First-principles data

optB88-vdW gives cubic perovskite calcium manganite (remark: not the ground state) a computed bandgap energy of 0.00 eV. Measurements on CaMnO3 (Pnma) find an optical gap of 1.55 eV (at room temperature, from the onset of optical conductivity).
B3PW91 gives orthorhombic ordered Si<sub>0.5</sub>Ge<sub>0.25</sub>Sn<sub>0.25</sub> (Pmm2) (+3% equibiaxial strain in (001)) a computed bandgap energy of 1.01 eV.
DFT (PBEsol) predicts that hexagonal lithium peroxide (initial space group P63/mmc) has a computed bandgap energy of 2.11 eV. Measurements on it find an optical gap of 3.0 eV (powder, 295 K, UV/Vis diffuse reflectance).
hybrid DFT (HSE06) predicts that monoclinic Sc<sub>4</sub>CoRh<sub>5</sub>Sn<sub>4</sub> (Pm) has a computed bandgap energy of 0.00 eV.